Task: estimate the HSE06 hybrid DFT result for strontium indium arsenide (SrIn2As2) [P63/mmc].
Answer: calculated direct band gap 0.27 eV, calculated Eg (with SOC) 0.25 eV and calculated spin-orbit-corrected direct band-gap energy 0.25 eV

Task: estimate the HSE06 hybrid DFT result for strontium calcium iridium oxide (Sr2CaIrO6) [P21/c].
Answer: calculated direct band gap 1.96 eV

Q: What does HSE06 hybrid DFT give for rock-salt LiI?
A: The calculated direct band gap is 5.39 eV, the calculated Eg (with SOC) is 4.94 eV and the calculated spin-orbit-corrected direct band-gap energy is 5.01 eV.
Experiment gives it a band gap of 6.4 eV and a band gap of 6.1 eV (NaCl structure).

Q: What does HSE06 hybrid DFT give for K2Pt(H2O2)(CN)4 [C2/c]?
A: The calculated direct band gap is 2.44 eV, the calculated Eg (with SOC) is 2.29 eV and the calculated spin-orbit-corrected direct band-gap energy is 2.29 eV.

Task: estimate the HSE06 hybrid DFT result for barium chromium titanium oxide (Ba3CrTi2O9) [C2/m].
Answer: calculated direct band gap 1.80 eV

Task: estimate the HSE06 hybrid DFT result for copper nitride (CuN3) [I41/amd].
Answer: calculated direct band gap 2.04 eV and calculated Eg (with SOC) 2.03 eV
Experimentally, CuN3 (I41/a) has a band gap of 4.17 eV.

Task: estimate the r2SCAN+rVV10 result for calcium protactinium chloride (CaPaCl6) [R-3].
Answer: calculated direct band gap 1.24 eV and calculated Eg (with SOC) 1.04 eV

Q: What does r2SCAN+rVV10 give for cadmium indium fluoride (CdInF3) [C2/m]?
A: The calculated direct band gap is 1.60 eV.